hydrogen trititanate (No. 12) by AM05 -> calculated band gap 3.16 eV [experiment: Ti3O5(OH)2 (layered trititanate, C2/m): band gap 3.65 eV (nanostructure, UV-vis diffuse reflectance)]
Ho1 Pt3 (No. 221) by B3LYP -> volume 17.8 Å³ per atom [experiment: volume 16.71 Å³/atom (diffraction)]
neodymium(III) telluride (No. 62), geometry from r2SCAN plus rVV10 nonlocal correlation by G0W0 from HSE06 (remark: 4f levels left out) -> calculated band gap 0.77 eV [experiment: Nd2Te3 (phase not stated): band gap 0.8 eV]
La2O2(SO4) (C2/c) by vdW-DF2 -> longitudinal speed of sound 5.40 km/s, transverse speed of sound 2.73 km/s, Debye temperature 371 K [experiment: Debye temperature 360 K (powder, calorimetric, common value for Y, La, Eu compounds, ±50 K)]
hcp erbium by rev-vdW-DF2 -> lattice constant a 3.535 Å, lattice constant c 5.484 Å [experiment: a = 3.559, c = 5.595 Å (hexagonal close-packed)]
potassium borohydride (No. 137) by vdW-DF2 -> calculated band gap 6.14 eV
C15 CaAl2 (No. 227) by vdW-DF-cx -> energy of formation -0.36 eV per atom [experiment: formation enthalpy -100 kJ/mol]
orthorhombic YFeO3 (Pnma) by GGA-PBEsol -> electronic permittivity 14.9
BaSnS2 (P21/c) by r2SCAN+rVV10 -> energy of formation -1.53 eV per atom
Sm2O3 (C2/m) by GGA-PBE -> volume 15.2 Å³ per atom [experiment: volume 14.97 Å³/atom (diffraction)]
niobium iron antimonide (No. 216) by B3LYP -> net moment 0.00 μB per atom
Ba1 O11 V6 (No. 194) by HSEsol -> net moment 0.56 μB per atom
B1 rubidium hydride by rev-vdW-DF2 -> lattice constant a 5.962 Å [experiment: a = 6.05 Å (rock salt)]
bixbyite indium(III) oxide (No. 206) by BLYP (remark: of the electrons alone, at long wavelengths) -> refractive index 2.27, birefringence 0.000 [experiment: refractive index 1.95 (at 1250 nm)]
lacunar spinel GaV4S8 (No. 216) by GGA-PBE -> spin moment of V 0.70 μB [experiment: GaV4S8 (R3m): ordered moment 0.3 μB (for V, the larger of two sites' moments, at 1.5 K, by neutron diffraction, on a powder)]
cesium sodium bismuth chloride (No. 225) by LAK -> lattice constant a 10.827 Å [experiment: a = 10.843 Å (298 K, diffraction)]